Simulation summary

CuCoAl<sub>2</sub> in P4/mmm, (110) surface, 6.0-Å-thick slab
functional: PBE
theoretical bandgap: 0.00 eV

ZnMgSe<sub>2</sub> in P6<sub>3</sub>mc
functional: PBE
theoretical bandgap: 1.55 eV

InS in P6<sub>3</sub>/mmc
functional: HSE06@PBE
theoretical bandgap: 1.60 eV
experiment: InS (Pnnm): band gap 1.9 eV (single crystal, 300 K, optical measurements)

GeSb2Se4 in R3m
functional: HSE06
remark: doubtful: the step to a band edge, which was taken from another method's bands, may not hold here
theoretical bandgap: 0.34 eV

Zn2SSe in Pmc21
functional: PW91
theoretical bandgap: 1.65 eV

Ge<sub>2</sub>Si<sub>3</sub> in C2/m, (001) surface, H-passivated thin film, t = 5.4 Å
functional: HSE06@PBE
theoretical bandgap: 2.96 eV

Cd<sub>4</sub>BeSe<sub>2</sub>Te<sub>3</sub> in Cm
functional: HSE06@PBE
theoretical bandgap: 1.32 eV

Al<sub>4</sub>GaP<sub>4</sub>As in Cm, (010) surface, 7.9-Å-thick slab
functional: LDA
theoretical bandgap: 1.25 eV

Ba4In2S5Te2 in P4/mbm
functional: PBE
theoretical bandgap: 1.99 eV

Cu<sub>3</sub>InO<sub>2</sub> in R-3m, (0001) surface, 6.5-Å-thick slab
functional: BLYP
theoretical bandgap: 1.09 eV

SnTiS<sub>4</sub> in Imma, (110) surface, 10.2-Å-thick slab
functional: HSE06
theoretical bandgap: 1.65 eV

SnHgCa<sub>2</sub> in I4/mmm
functional: HSE06@PBE
theoretical bandgap: 0.28 eV

Ta2TiC3 in P-3m1, (10-10) surface, 8.2 Å film
functional: PBE
theoretical bandgap: 0.00 eV

TiMo3CN3 in P3m1
functional: AM05
theoretical bandgap: 0.00 eV

MgGeO<sub>3</sub> ilmenite
functional: PBEsol
theoretical bandgap: 3.59 eV
experiment: MgGeO3 (Pbca): optical gap 5.68 eV (polycrystal, 295 K, diffuse reflectance)

(010) ordered In0.5Ga0.25Al0.25Sb surface in Cm, film 4.5 angstroms in thickness
functional: PBE
theoretical bandgap: 1.09 eV